Task: estimate the optB88-vdW result for ordered Sr0.5Ca1.5Ag3In (space group R3m).
Answer: mean atomic volume 23 Å^3/atom

Task: estimate the optB86b-vdW result for TiRhAs (space group F-43m).
Answer: mean atomic volume 17 Å^3/atom
Measurements on TiRhAs (Pnma) find a volume of 14.88 Å³/atom (diffraction).

Task: estimate the DFT (PBEsol) result for Mg2La3Sn (space group Cmmm).
Answer: mean atomic volume 29 Å^3/atom

Task: estimate the rMS-RPBEl result for LiNbO3-type magnesium metasilicate (under 6 GPa pressure).
Answer: mean atomic volume 8 Å^3/atom
Experimentally, MgSiO3 (Pbca) at ambient pressure has a volume of 10.39 Å³/atom (diffraction).

Q: What does DFT (PBEsol) give for Cs6AgAu3I2 (space group I4mm)?
A: The mean atomic volume is 40 Å^3/atom.

Q: What does r2SCAN+SOC give for Mg2ScPd (space group F-43m)?
A: The mean atomic volume is 19 Å^3/atom.

Task: estimate the optPBE-vdW result for LiTiRuBi (space group F-43m).
Answer: mean atomic volume 17 Å^3/atom

Task: estimate the Stillinger-Weber (force field) result for ordered CdSe0.125Te0.875 (space group P-42m).
Answer: mean atomic volume 33 Å^3/atom